Simulation summary

- Sr2NbO4 (I4/mmm), under 20 GPa pressure: PBEsol density of states within about 0.2 eV of the Fermi level 0.329 states/eV per atom
- Ir3In2Al (P4/mmm): PBEsol density of states within about 0.2 eV of the Fermi level 0.325 states/eV per atom
- Sc4P3Se (I4/mmm): optB86b-vdW density of states within about 0.2 eV of the Fermi level 0.238 states/eV per atom
- Ti5Ag (Cmmm): PBEsol density of states within about 0.2 eV of the Fermi level 1.539 states/eV per atom, shear modulus (Hill average) 33.41 GPa, Young's modulus (Hill average) 91.84 GPa, Drude plasma energy (mean over directions) 3.579 eV, resistivity times mean free path, ρλ (mean over directions) 9.350 10⁻¹⁶ Ω m², Poisson's ratio (Hill average) 0.374
- Ir2RhZn (I-4m2): r2SCAN density of states within about 0.2 eV of the Fermi level 0.581 states/eV per atom, mean Fermi velocity 4.385 10⁵ m/s, Drude plasma energy (mean over directions) 4.875 eV, Drude plasma energy (in the basal plane) 5.304 eV, Drude plasma energy (along c) 3.878 eV, resistivity times mean free path, ρλ (mean over directions) 10.90 10⁻¹⁶ Ω m²
- Ta2Ti3C2N3 (P3m1): PBEsol density of states within about 0.2 eV of the Fermi level 0.753 states/eV per atom, largest spin moment on one atom 0.183 μB
- Fe3GaAl2 (P4/mmm), -2.4% biaxial strain in the (001) plane: PBEsol+SOC density of states within about 0.2 eV of the Fermi level 1.079 states/eV per atom, largest spin moment on one atom 0.774 μB, largest orbital moment on one atom, in size 0.039 μB
- CaMgLaGa (F-43m): r2SCAN density of states within about 0.2 eV of the Fermi level 0.490 states/eV per atom, mean Fermi velocity 4.070 10⁵ m/s, Drude plasma energy (mean over directions) 3.010 eV, resistivity times mean free path, ρλ (mean over directions) 28.44 10⁻¹⁶ Ω m²
- NbMo6 (R-3m): r2SCAN+SOC density of states within about 0.2 eV of the Fermi level 0.487 states/eV per atom
- LaTi2Zn (P4mm): LDA density of states within about 0.2 eV of the Fermi level 1.174 states/eV per atom, mean Fermi velocity 2.850 10⁵ m/s
- SnZn3Se3Te (R3m): r2SCAN+SOC density of states within about 0.2 eV of the Fermi level 0.157 states/eV per atom
- Pt4Ag (I4/m), fixed Pt4Cu cell: LDA (VWN) density of states within about 0.2 eV of the Fermi level 1.286 states/eV per atom
- AgAuSn8 (C222), +2% (100) biaxial strain, out-of-plane dimension fixed: r2SCAN (remark: doubtful) density of states within about 0.2 eV of the Fermi level 0.429 states/eV per atom, energy relative to the unstrained cell 7.934 meV/atom
- Sr2ScRuO6 (Fm-3m), on the lattice of Ba2ScRuO6: WC density of states within about 0.2 eV of the Fermi level 0.290 states/eV per atom, spin polarisation near the Fermi level 28.78 %, largest spin moment on one atom 1.612 μB [observed: unstrained Sr2ScRuO6 (P21/c): ordered moment = 1.97 μB (for Ru, 3 K, neutron powder diffraction)]
- TiAg2 (P4/nmm): OFR2 density of states within about 0.2 eV of the Fermi level 0.534 states/eV per atom
- CaMg2Ag3 (P4/mmm): WC density of states within about 0.2 eV of the Fermi level 0.392 states/eV per atom
- RhNiCuSi (F-43m): PBEsol density of states within about 0.2 eV of the Fermi level 0.540 states/eV per atom, mean Fermi velocity 4.499 10⁵ m/s, elastic constant C11 217.6 GPa, elastic constant C12 238.8 GPa, elastic constant C44 81.72 GPa
- rutile RuO2, under biaxial strain of -1.5% in the (001) plane: HSE06 density of states within about 0.2 eV of the Fermi level 0.173 states/eV per atom, energy relative to the unstrained cell 7.353 meV/atom, mean in-plane stress, positive in tension -7.836 GPa
- Ru3Al5 (Amm2), fixed Ag3Al5 cell: HSE06 density of states within about 0.2 eV of the Fermi level 0.483 states/eV per atom
- fcc Ir (Fm-3m), +1.6% biaxial strain in the (111) plane, other dimensions held: PBEsol density of states within about 0.2 eV of the Fermi level 0.968 states/eV per atom, mean Fermi velocity 7.528 10⁵ m/s, Drude plasma energy (mean over directions) 10.42 eV, Drude plasma energy (in the basal plane) 10.42 eV, Drude plasma energy (along c) 10.41 eV, resistivity times mean free path, ρλ (mean over directions) 3.761 10⁻¹⁶ Ω m² [observed: Ir (Fm-3m): product of resistivity and mean free path = 3.8 10⁻¹⁶ Ω m² (film, 295 K, by Fuchs' model, Fuchs-Sondheimer fit of resistivity against thickness)]
- TiTaHfAl5 (P4/mmm): WC density of states within about 0.2 eV of the Fermi level 0.404 states/eV per atom
- Ti3Pd2 (I4/mmm): BEEF-vdW density of states within about 0.2 eV of the Fermi level 1.184 states/eV per atom
- Zr3Ga (Pm-3n): r2SCAN density of states within about 0.2 eV of the Fermi level 1.065 states/eV per atom
- AgZrPd2 (P4/mmm), fixed MgZrPd2 cell: v2-sregTM density of states within about 0.2 eV of the Fermi level 0.673 states/eV per atom, mean Fermi velocity 4.021 10⁵ m/s